| formula | space group | system | theory | remark | result | expt. |
|---|---|---|---|---|---|---|
| YAlN₂ | #156 | - | DFT-PBEsol | - | volume 14 Å³/atom | - |
| (100)-oriented tetragonal HfO₂ surface | - | 7.2-Å-thick slab | DFT-PBE | - | electron affinity 2.1 eV | HfO2 (phase not stated): electron affinity 2.5 eV |
| ZrMoN2 | P-6m2 | (11-20) surface, 6.0 Å film | DFT-PBE | - | density of states within about 0.2 eV of the Fermi level 0.917 states/eV per atom | - |
| (010)-oriented GeSi₂N₄ surface | #11 | 4.5-Å-thick slab | HSE06@PBE | - | electron affinity 5.0 eV | - |
| In₉Al₂GaN₁₂ | #157 | - | rSCAN | doubtful: it includes the strain energy of another functional's geometry | energy of mixing from In3AlN4 and In3GaN4 in the P3m1 structure -1.158 meV/atom | - |
| WMoTe₄ | #51 | freestanding sheet, layer count 1 | rev-vdW-DF2 | - | electron affinity 3.9 eV | - |
| BiSb₃Se₂Te₄ | #6 | freestanding sheet, layer count 1 | HSE06@PBE | - | theoretical smallest direct gap 1.361 eV | - |
| (100)-oriented CoCu surface | #12 | 10.1-Å-thick slab | MEAM (force field) | - | surface energy 1.4 J/m2 | - |
| W₅S₆Se₄ | #8 | freestanding sheet, layer count 2 | PBE+D3(BJ) | doubtful | ionization energy 5.1 eV | - |
| InGaN2 | R-3m | (010) surface, 7.9 Å film | DFT-r2SCAN | - | work function 4.5 eV | - |
| half-Heusler NbFeSb | - | neutral point defect Sb_Nb, supercell size: 24 atoms, reference: pure elements | DFT-PBE | - | defect formation energy 1.7 eV | - |
| Cu₃TaSeS₃ | #160 | - | DFT-PBEsol | - | energy of formation -0.6 eV/atom | - |
| Sb₆Se₂Te₇ | #12 | - | PET-OMat-S+D3(BJ) (machine-learned potential) | - | shear modulus (Hill average) 18.58 GPa; Young's modulus (Hill average) 46.90 GPa; Poisson's ratio (Hill average) 0.262 | - |
| (112̄0)-oriented CuPt-ordered GaAlAs₂ surface | - | 4.0-Å-thick slab | r²SCAN+rVV10 | - | ionization energy 5.7 eV | - |
| (110)-oriented AlAs surface | - | 10.0-Å-thick slab | vdW-DF | - | ionization energy 5.3 eV | AlAs (F-43m): ionisation energy 6 eV |
| Ga2Al3P4As | Cm | - | DFT-PBEsol | - | hole mass (harmonic mean over directions) 0.269 m_e; shear modulus (Hill average) 46.93 GPa; Young's modulus (Hill average) 118.4 GPa; Poisson's ratio (Hill average) 0.262; Vickers hardness (empirical estimate) 7.087 GPa | - |
| Cs₂Mg₂Br₃I₃ | #187 | - | DFT-PBEsol | - | hole mass (harmonic mean over directions) 0.694 m_e; shear modulus (Hill average) 3.71 GPa; Young's modulus (Hill average) 10.14 GPa; elastic constant C11 23.70 GPa; elastic constant C12 7.76 GPa; elastic constant C13 4.20 GPa | - |
| Cd₄Te₃Se | #215 | - | PBE0 | - | theoretical band gap 1.9 eV | - |
| Au₃CuSn₄ | #12 | - | DFT-PBEsol | - | shortest distance between two atoms 2.594 Å | - |
| W₂SSe₃ | #10 | freestanding sheet, layer count 2 | revPBE | - | electron affinity 3.4 eV | - |
| Cd₂ZnSSe₂ | #119 | - | r²SCAN+D3(BJ) | - | volume 25 Å³/atom | - |
| W2Mo2Ge3Si5 | Amm2 | Sn substituting for W (next to 3 Ge and 7 Si), 16.7% Sn | DFT-PBE | - | density of states within about 0.4 eV of the Fermi level 0.287 states/eV per atom | - |
| Ge₂SeTe | #26 | freestanding sheet, layer count 2 | r²SCAN+rVV10 | doubtful: the cells may differ in a second way, such as a distortion that only some of them made, so their differences needn't come from the stated change | electron affinity 3.6 eV | - |
| Ti₃S₅Se | - | neutral point defect V_Ti (next to 5 S and 1 Se) in a sheet, supercell size: 27 atoms, reference: pure elements | DFT-r2SCAN | - | defect formation energy 6.3 eV | - |
| Ga₂Al₃As₄Sb | #8 | - | DFT-PBEsol | - | lattice constant a 7.063 Å; lattice constant b 4.080 Å; lattice constant c 16.79 Å | - |
| (0001)-oriented alpha-quartz GeO₂ surface | #154 | 9.5-Å-thick slab | rSCAN | - | theoretical band gap 4.0 eV | bulk GeO2 (hexagonal, quartz type, P3121): band gap 6.6 eV |
| YScSi₂O₇ | #5 | point defect N_O (site 4 of 4), 14.3% N-doped | PBE+D2 | - | net spin moment of the cell 1 μB; largest spin moment on one atom 0.508 μB | - |
| (010)-oriented HfZrO₄ surface | #11 | 5.4-Å-thick slab | HSE06@PBE | - | theoretical smallest direct gap 5.572 eV | - |
| FeSi-type RuSi | #198 | - | DFT-HSE06 | - | theoretical widest gap near the Fermi level 0.999 eV; theoretical gap between filled and empty levels 0.999 eV | band gap 0.26 eV (electrical transport) |
| Li₃BS₃ | #62 | neutral point defect V_S (site 2 of 2), cell size N_atoms = 28 | PBEsol+D3(BJ) | - | theoretical widest gap near the Fermi level 1.363 eV; theoretical gap between filled and empty levels 1.363 eV | - |
| SnSi₅C₆ | #6 | - | PET-MAD-S 1.6 (machine-learned potential) | - | shear modulus (Hill average) 157.1 GPa; Young's modulus (Hill average) 372.1 GPa; highest zone-centre vibration of the computed cell 890.6 cm⁻¹; Poisson's ratio (Hill average) 0.184; Vickers hardness (empirical estimate) 23.72 GPa; longitudinal speed of sound in a polycrystal 9.981 km/s | - |
| HgZn3S4 | Cm | (010) surface, 3.9 Å film | DFT-PBE | - | theoretical band gap 2.5 eV | - |